DFT results

Compound & Symmetry & System & expt. & Theory & Remark & Calculated bandgap energy [eV] \\
\hline
ThFe$_{2}$ & Fd$\bar{3}$m & under 12 GPa pressure & - & r2SCAN & - & 0.00 \\
SnZnSSe & P4/mmm & cell parameters taken from PbZnSSe & - & r2SCAN & - & 0.00 \\
ReSSe & P$\bar{3}$m1 & under biaxial strain of +1% in the (0001) plane & unstrained ReSSe (alloy, P-1): optical gap 1.39 eV (exciton peak in optical absorption) & PBE+D3(BJ) & - & 0.00 \\
Rb$_{4}$ZnPAs & R3m & - & - & PBEsol & - & 0.67 \\
paraelectric lithium metaniobate & - & - & LiNbO3 (R3c): optical gap 3.8 eV (single crystal, approximate, absorption edge at 330 nm) & HSE06@PBE & - & 4.53 \\
ordered Sc$_{0.75}$Al$_{0.25}$N & P4/mmm & - & - & PBEsol & doubtful: the gap is so narrow that the bands may be crossed or inverted & 0.02 \\
YAuO2 & P63/mmc & +3% biaxial strain in the (0001) plane & - & LDA & - & 2.61 \\
L12 PdCu$_{3}$ & Pm$\bar{3}$m & under biaxial strain of -2% in the (001) plane & unstrained PdCu3 (Fm-3m): band gap 0 eV (a metal, no gap) & PBEsol & - & 0.00 \\
Lu$_{2}$ScAlO$_{6}$ & P$\bar{6}$m2 & - & - & PBEsol & - & 2.88 \\
TaWSe4 & - & sheet, on the lattice of TaWS4 & - & RPBE & - & 0.00 \\
ordered Ga$_{0.75}$Al$_{0.25}$N & R$\bar{3}$m & under biaxial strain of -0.75% in the (0001) plane & Ga0.75Al0.25N (alloy, amorphous): optical gap 4.1 eV (film, from transmission cutoff near 300 nm, UV-visible transmission) & PBE & - & 1.17 \\
wurtzite zinc monosulfide & - & - & band gap 3.91 eV (2H, 2 K, gap at Gamma) & GW (G0W0@PBE) & - & 3.44 \\
TaMoS$_{4}$ & - & atomically thin sheet, biaxial in-plane strain ε = -0.8% & - & optB86b-vdW & - & 0.00 \\
Nb3V3Sn2 & R32 & - & - & rSCAN & - & 0.00 \\
w-boron nitride & - & +2% strain applied along the [0001] axis & unstrained BN (hexagonal, P63/mmc): band gap 5.97 eV (single crystal) & PBEsol & - & 4.91 \\
CdZn$_{2}$S$_{2}$Se & I$\bar{4}$m2 & +2% strain applied along the [100] axis & - & PBEsol & - & 1.21 \\
ordered Ba$_{0.5}$Sr$_{0.5}$HfO$_{3}$ & R3m & - & - & r2SCAN & doubtful & 4.28 \\
PbSbS$_{2}$Br & C2/m & +1% strain applied along the [100] axis & - & HSE06@PBE & - & 1.93 \\
SnPbSeTe & P4/mmm & - & - & rev-vdW-DF2 & - & 0.00 \\
ordered In$_{0.5}$Ga$_{0.5}$Se & R3m & - & - & PBE+D3(BJ) & - & 0.36 \\
Ni4AgAuSn2 & P4/mmm & +1.5% biaxial strain in the (001) plane & - & LAK & - & 0.00 \\
Mo$_{2}$GaC MAX phase & P6$_{3}$/mmc & under biaxial strain of -3.6% in the (11$\bar{2}$0) plane & unstrained Mo2GaC (MAX phase, P63/mmc): band gap 0 eV (a metal, no gap) & r2SCAN & - & 0.00 \\
zinc-blende CrSb & F-43m & - & CrSb (P63/mmc): band gap 0 eV (a metal, no gap) & LDA & - & 0.00 \\
AgNdO$_{2}$ & I4$_{1}$/amd & - & - & r2SCAN & - & 0.00 \\
rutile titanium(IV) oxide & P4$_{2}$/mnm & under biaxial strain of +1% in the (001) plane & unstrained TiO2 (rutile, P42/mnm): band gap 3.06 eV (direct) & HSE06 & - & 3.32 \\
VPt$_{2}$S$_{3}$Se$_{3}$ & P3m1 & - & - & LDA & - & 0.00 \\
Ga$_{4}$Al$_{2}$P$_{5}$As & Cm & - & - & r2SCAN & - & 1.78 \\
MnMoN$_{2}$ & P6$_{3}$/mmc & - & - & PBEsol & - & 0.00 \\
CdZn3O4 & Cm & +2.25% biaxial strain in the (001) plane, other dimensions held & CdZn3O4 (alloy, P63mc): band gap 2.46 eV (film, near-band-edge luminescence) & HSE06@PBE & - & 1.80 \\
SbGaS$_{2}$Te & Imm2 & under 3 GPa pressure & - & PBE0 & - & 1.03 \\
BiSb$_{3}$S$_{6}$ & - & atomically thin sheet, biaxial in-plane strain ε = +0.8% & - & GLLB-SC & - & 1.38 \\
Cu$_{3}$TaAs$_{2}$I$_{2}$ & Cmm2 & - & - & PW91 & - & 0.46 \\